| Crystal | Space group | System | Functional | Calculated band gap [eV] | measured |
|---|---|---|---|---|---|
| NbIrPb | F-43m, cubic | - | evGW0@PBEsol | 1.03 | - |
| 3R-TaSe2 | - | P = 4 GPa | HISS | 0.00 | TaSe2 (R3m) at ambient pressure: band gap = 0 eV (a metal, no gap) |
| WPtS3Se | P3m1, trigonal | - | hybrid DFT (HSE06) | 0.00 | - |
| Cd2SiO4 | C2/m, monoclinic | - | hybrid DFT (HSE06) | 2.49 | - |